Simulation summary

Crystal	Symmetry	System	Theory	Remark	Result	observed
IGZO	P2/m	fluorine on the oxygen site adjacent to interstitial fluorine, Ga and Zn ordered in rows, charge +2, spin 1, on the O site with 2 Ga and 2 Zn at a mean 1.99 Å, about C1 symmetry, nucleus: F with 1 Ga at 1.84 Å, part of the defect, 5.86 Å from the atom with the most spin	DD-PBE0 on HSE06 geometries	the defect's images may have set the spin's place	¹⁹F isotropic hyperfine interaction A_iso -0.77 MHz; ¹⁹F dipolar hyperfine coupling T (A∥ = A_iso + 2T) -0.69 MHz; net unpaired spin inside the atomic Voronoi polyhedron 0.001 electrons	-
silicon	Fd-3m	potassium interstitial at an intrinsic-type stacking fault with (111) fault plane, +1 charge state, referenced to its preferred site in the bulk	HSE06 on r²SCAN geometries (VASP)	not checked against measurements	E_site at d = 1.6 Å from the fault center (next to 6 Si) -1.559 eV	-
gas-phase dissociative electron attachment e⁻ + InMeI2 → InMeI⁻ + I	-	-	CCSD(T)//ωB97X-D3(BJ)	not checked against measurements	thermodynamic threshold (T = 0 K) 0.50 eV	-
one Ru atom on free-standing pristine graphene sheet under 2% biaxial tension	-	-	rev-vdW-DF2 on r²SCAN+rVV10 geometries	not checked against measurements; the saddle is unconfirmed; assumes that the spin changes freely	energy barrier for passing through the monolayer from the landing site 7.00 eV	-
alpha-alumina	-	interstitial iridium, spin-polarized, total moment 1 μB at charge state 0 and 0 μB at charge state -1, not the lowest-energy structure but a metastable one at charge state 0	HISS + one-dimensional multiphonon theory with HSE06 coupling	one charge is never the lowest (negative U); such values missed their lab check badly, and real capture can be far faster	direct MPE electron capture cross section at room temperature (initial charge 0) 9.3e-22 cm²	-
the reaction Ir(C2H4)(acac)* → Ir(acac)* + C2H4* on Ir(211)	-	acac: acetylacetonate	RPBE//rev-vdW-DF2	this method puts whole depositions too far uphill	surface reaction energy ΔE, each adsorbate in its own cell -0.50 eV	-
(0001) face of alpha-quartz SiO2 bearing 9.7 fluorine atoms per square nanometer	-	etch step (*O)SiF3 + HF(g) + HF(g) → *OH + HF(g) + SiF4(g) (HF breaking the last Si-O back bond, with a second HF as the proton's relay; once the site has reacted with 1 HF), 1.44 nm² surface cell	r²SCAN+rVV10	the saddle covers only a later part of the step	lower-bound value of the transition structure's imaginary frequency 212 1/cm	-
gas-phase dissociative electron attachment e⁻ + tBuNHNH2 → CH3C(CH2)(CH3)NHNH2⁻ + H	-	parent molecule: tert-butylhydrazine	ωB97M-V//ωB97X-D3(BJ)	not checked against measurements	thermodynamic threshold (T = 0 K) 3.70 eV	-
reaction 2 CoH(PF3)4(g) + 9 Al(N(CH3)2)3(g) → Co2Al9(s) + 8 PF3(g) + 27 CH3NCH2(g) + 29/2 H2(g)	-	-	RPBE//rev-vdW-DF2	this method missed its lab check, putting depositions too far uphill	electronic reaction energy ΔEr 30.95 eV; Gibbs reaction energy at 200 °C, all gases at 1 bar each -2.20 eV; Gibbs reaction energy at 300 °C, all gases at 1 bar each -8.00 eV; Gibbs reaction energy at 400 °C, all gases at 1 bar each -13.81 eV	-
bare copper(111)	-	reaction SiMe3(NMe2) → SiMe3* + NMe2* (SiMe3(NMe2) = (dimethylamino)trimethylsilane), 0.88 nm² supercell	r²SCAN+rVV10	-	dTS(Si–N) of the bond cleaved in the reaction 2.42 angstrom; lower bound on the saddle-point imaginary frequency 158 1/cm	-
decomposition of surface-bound H2 to 2 surface-bound hydrogen atoms on Ru(10-15) already carrying 11.8 O per nm²	-	surface cell area 1.35 nm²	optB88-vdW//rev-vdW-DF2	not checked against measurements; the search may have missed a lower arrangement of the layer	surface reaction energy ΔE, each adsorbate in its own cell 0.22 eV	-
ruthenium aluminide	Pm-3m	1/2[1-11](110) slip, εzz = −3% (z ∥ plane normal), enthalpy at the corresponding fixed σzz	RPBE on r²SCAN geometries	not checked against measurements	unstable stacking-fault energy, relaxed only along the normal 1225 mJ/m²; generalized stacking fault energy (GSFE) at the end of the slip path, relaxed only normal to the fault plane 876 mJ/m²	-
oxygen vacancy (V_O) in a-Ga2O3	-	180-atom supercell, sample 5	DD-PBE0	a learned potential made the glass; not checked against measurements; corrected for the glass's own relaxation	Ec − E(+2/0), lowest-energy site for each charge state 0.72 eV	-
cyclo[CH2CH2CH2CHCHCH]* → chd* + H* on Rh(111)	-	chd: 1,3-cyclohexadiene	RPBE//rev-vdW-DF2	not checked against measurements	surface reaction energy ΔE, each adsorbate in its own cell -0.04 eV	-
a Si dangling bond (backed by two Ge and one Si) near the interface of HfO2/SiO2 on Si0.75Ge0.25(001) strained to Si	-	0.6 Å into the Si0.75Ge0.25 from interface 4, the lower (001) face of Si0.75Ge0.25 against SiO2, total charge 0, reaction: Si• + HF → Si-F + H	RPBE	one path at one site in one model; the released atom ends up bonded, not free; not checked against measurements	ΔE_rxn -0.05 eV	-
aqueous oxidation of the Si-Si bond of SiH3-SiH3 (a cluster model of silicon) by H2O2 with F⁻	-	extra explicit H2O: 3, etchant: 1 M and preassociated, oxidation: multistep	ωB97M-V/SMD//B3LYP-D4	this method missed its lab check	maximum Gibbs energy rise from the reactants or any minimum to a later transition state at 25 °C 101.5 kJ mol⁻¹; log₁₀(k_TST/s⁻¹) per bond (25 °C, [preassociated etchant] = 1 M) -5.0	-
a-InZnO (In:Zn = 1:1)	-	O atom (bonded to 1 In and 3 Zn; 3.09 Å from the defect) at an O vacancy holding one H (charge +1; as H on metal; the missing O was bonded to 4 In; nearest metals In at 2.1 Å, In at 2.2 Å, In at 2.2 Å, In at 2.4 Å and Zn at 3.5 Å)	LAK on r²SCAN geometries	such values missed their lab check; a learned potential made the glass	¹⁷O quadrupole coupling constant (C_Q) -1.04 MHz	-
SiHN(CH3)2* → SiN(CH3)2* + H* on Mo(321)	-	-	rev-vdW-DF2	this method missed its lab check	Ea from the adsorbed reactant 0.08 eV	-
Sb	Pm-3m	-	r²SCAN	without dispersion, so weakly bound layers or chains may lie too far apart; the lattice has imaginary phonons at 295 K in one or more functionals	lattice parameter a 3.087 angstrom	a = 3.16 Å (diffraction)
rs-MgO (16-f.u. supercell, 1 Mg replaced with Sr)	-	stress-free, space group Im-3m, pseudocubic axes a ≤ b ≤ c	PBEsol on r²SCAN+rVV10 geometries	not checked against measurements	average Born effective charge of O along the a axis -2.02 e; site-averaged b-axis Born effective charge of oxygen -2.02 e; avg. O Born effective charge (BEC, cc component) -2.02 e	-
gaseous AlCl3⁺	-	doublet, cation of: aluminium trichloride	ωB97X-D3(BJ)	-	Hirshfeld charge on Al 0.72 e; lowest Hirshfeld (stockholder) charge at any one chlorine centre -0.03 e; highest net charge on an individual chlorine atom from Hirshfeld population analysis 0.15 e; unpaired spin population on aluminum from Hirshfeld analysis 0.01; minimum stockholder (Hirshfeld) spin population at an individual Cl atom 0.00; highest Cl Hirshfeld spin population 0.49	-
a-GaZnO (Ga:Zn = 2:1)	-	O atom (bonded to 3 Ga; 3.10 Å from the defect) at an O vacancy holding one H (charge -1; as H on metal; the missing O was bonded to 3 Ga; nearest metals Ga at 1.4 Å, Ga at 1.6 Å, Ga at 2.2 Å, Ga at 3.4 Å and Zn at 3.4 Å)	LAK on r²SCAN geometries	such values missed their lab check; a learned potential made the glass; metals trap two of the electrons, and in HSE06 such forms are almost never as stable as charge +1	¹⁷O quadrupole coupling constant (C_Q) 5.68 MHz	-
the Al adatom on Ca-terminated I4/mmm Al4Ca(001)	-	ideal cut, lowest-energy termination	RPBE	the same calculation in r2SCAN missed its lab check on pure metals' adatoms; uses lower magnetic states in which it wasn't relaxed; this ideal face wouldn't be stable in equilibrium	barrier height for migration 0.41 eV; total activation energy of diffusion (E_form + E_mig), stoichiometric crystal at 300 °C 1.29 eV	-
tellurium-alloyed rutile TiO2 containing 1 Te in place of Ti per 16 formula units	-	stress-free, space group Cm	GGA-PBEsol	not checked against measurements	lowest zone-center optical phonon frequency of the 48-atom cell without LO-TO splitting 23 1/cm; frequency of the hardest optical Γ mode in the 48-atom cell with no LO-TO correction 788 1/cm	-